Computed values

mTASK gives monoclinic CuF<sub>3</sub> [No. 12] ((001) biaxial strain, ε = -0.8%) a maximum local spin moment of 1.117 μB.
PBEsol+D3(BJ) predicts that orthorhombic Zn<sub>5</sub>MgTe<sub>6</sub> [No. 25] (remark: doubtful: it includes the strain energy of another functional's geometry) has a formation energy per atom of -0.36 eV per atom.
PET-OMAD-S (machine-learned potential) gives orthorhombic Al<sub>4</sub>P<sub>2</sub>AsSb [No. 38] ((001) biaxial strain, ε = -0.75%) an energy relative to the unstrained structure of 0.759 meV atom⁻¹ and an average in-plane normal stress (+ tensile, − compressive) of -0.711 GPa.
MACE-MPA-0 (machine-learned potential) predicts that tetragonal Zn<sub>2</sub>PtY<sub>3</sub> [No. 123] has a K<sub>0</sub> of 68 GPa.
MS-B86bl predicts that tetragonal PdNiTi<sub>2</sub>La [No. 107] has a density of electronic states g(E) within roughly 0.2 eV on either side of the Fermi level of 0.901 states/eV per atom.
LDA gives CaZrO3 [R3c] a conduction-band effective mass of 2.10 m₀.
PBEsol gives orthorhombic InLiSSe [No. 24] ([100] axis strained uniaxially by +3%) a mean atomic volume of 24.2 Å3/atom.
M06-2X gives orthorhombic MoLaN<sub>3</sub> [No. 40] (at the lattice parameters of YMoN<sub>3</sub>) a calculated energy gap of 4.87 eV.
PBEsol predicts that ilmenite-type NbLiO<sub>3</sub> (strained +4.5% in shear between [1-100] and [11-20]) (remark: without LO-TO splitting) has a top zone-centre optical mode of 775 1/cm. As measured, unstrained NbLiO3 (R-3) has a highest zone-centre phonon of 738 cm⁻¹ (powder, Raman scattering).
r²SCAN+rVV10 predicts that monoclinic GeSeTe [No. 12] (remark: without LO-TO splitting) has a top zone-centre optical mode of 228 1/cm.
HSE06 gives trigonal Mg<sub>2</sub>CdS<sub>3</sub> [No. 156] a calculated energy gap of 3.19 eV.
GFN1-xTB (tight binding) predicts that tetragonal Al<sub>4</sub>ScAs<sub>5</sub> [No. 82] (remark: without LO-TO splitting) has a top zone-centre optical mode of 395 1/cm.
LDA predicts that orthorhombic K<sub>2</sub>TeS<sub>2</sub> [No. 36] (at the lattice parameters of Rb<sub>2</sub>TeS<sub>2</sub>) has a calculated energy gap of 0.93 eV.
r2SCAN gives InNbO4 [I41/a] a calculated energy gap of 2.82 eV.
r2SCAN predicts that orthorhombic AgAuTi<sub>4</sub> [No. 65] has a mean atomic volume of 17.0 Å3/atom.
HSE06 predicts that monoclinic Sc<sub>3</sub>Rb<sub>2</sub>KTe<sub>6</sub> [No. 8] (remark: doubtful: it includes the strain energy of another functional's geometry) has a mixing enthalpy with respect to R3m RbScTe<sub>2</sub> and R3m KScTe<sub>2</sub> of 1.909 meV atom⁻¹.
PBEsol gives monoclinic Hg<sub>2</sub>Tl<sub>2</sub>RbCsS<sub>4</sub> [No. 3] ((001) biaxial strain, ε = +0.5%) (remark: without LO-TO splitting) a top zone-centre optical mode of 352 1/cm.
GFN1-xTB (tight binding) predicts that trigonal Si<sub>3</sub>Ge<sub>2</sub>Sn [No. 156] (-2.4% strain along the [0001] axis, no transverse cell relaxation) has an energy relative to the unstrained structure of 6.405 meV atom⁻¹ and a longitudinal stress in uniaxial tension (+) or compression (−) of -3.502 GPa.
HSE06 predicts that Mg3Hg3S4Se2 [P3m1] has a conduction-band effective mass of 0.13 m₀.
PBEsol gives tetragonal InBa<sub>2</sub>O<sub>4</sub> [No. 139] a G<sub>VRH</sub> of 43.64 GPa, a VRH Young's modulus of 113.4 GPa, an elastic tensor component C<sub>11</sub> of 158.4 GPa, an elastic tensor component C<sub>12</sub> of 53.74 GPa, an elastic tensor component C<sub>13</sub> of 63.57 GPa and an elastic tensor component C<sub>33</sub> of 172.5 GPa.
HSE06 gives tetragonal Sr<sub>2</sub>SeH<sub>2</sub> [No. 139] a calculated energy gap of 3.08 eV.
HSE06 predicts that tetragonal ordered Cd<sub>0.5</sub>Mg<sub>0.5</sub>S [No. 123] has a calculated energy gap of 1.23 eV.
HSEsol gives tetragonal GaHg<sub>3</sub>Sr [No. 107] a mean atomic volume of 24.5 Å3/atom.
LDA gives CsInCl2 [C2/c] a conduction-band effective mass of 0.52 m₀.
r2SCAN gives orthorhombic ordered W<sub>0.5</sub>Mo<sub>0.5</sub>Si [No. 44] a density of electronic states g(E) within roughly 0.2 eV on either side of the Fermi level of 0.344 states/eV per atom, an average electron speed at the Fermi level of 4.687 10⁵ m/s, a ħω_p (directional average) of 3.842 eV and a product of resistivity and electron mean free path, averaged over directions of 17.05 10⁻¹⁶ Ω m².
MS1 predicts that cubic ReSi [No. 198] has a density of electronic states g(E) within roughly 0.2 eV on either side of the Fermi level of 0.628 states/eV per atom.
PBEsol gives YAgS2 [P3m1] a lowest Γ-point phonon frequency excluding acoustic modes (imaginary reported as negative) of 66.15 1/cm, a ⟨ε<sub>∞</sub>⟩ of 7.470, a mean phonon thermal conductivity κ<sub>ph</sub> at a temperature of 300 K of 1.205 W/m-K, a κ<sub>lat</sub> ⊥ c at room temperature of 1.402 W/m-K, a lattice thermal conductivity in the c direction at room temperature of 0.812 W/m-K and a mean phonon thermal conductivity κ<sub>ph</sub> at room temperature, excluding phonon-isotope scattering of 1.206 W/m-K.
PBEsol gives monoclinic Al<sub>2</sub>InNSb<sub>2</sub> [No. 8] a mean atomic volume of 22.2 Å3/atom.
PBEsol gives tetragonal CoFeSrSi<sub>2</sub> [No. 119] a lowest Γ-point phonon frequency excluding acoustic modes (imaginary reported as negative) of 159.0 1/cm.
r²SCAN+D3(BJ) gives rhombohedral H<sub>4</sub>GeNCl<sub>3</sub> [No. 146] a mean atomic volume of 17.8 Å3/atom.
PET-OMat-S (machine-learned potential) predicts that tetragonal SnBe<sub>2</sub>GeAs<sub>4</sub> [No. 82] ((001) biaxial strain, ε = +1%) has a mean atomic volume of 21.8 Å3/atom.
PBEsol gives trigonal AlGa<sub>5</sub>P<sub>4</sub>As<sub>2</sub> [No. 156] ([11-20] axis strained uniaxially by +2%) a lowest Γ-point phonon frequency excluding acoustic modes (imaginary reported as negative) of 40.87 1/cm.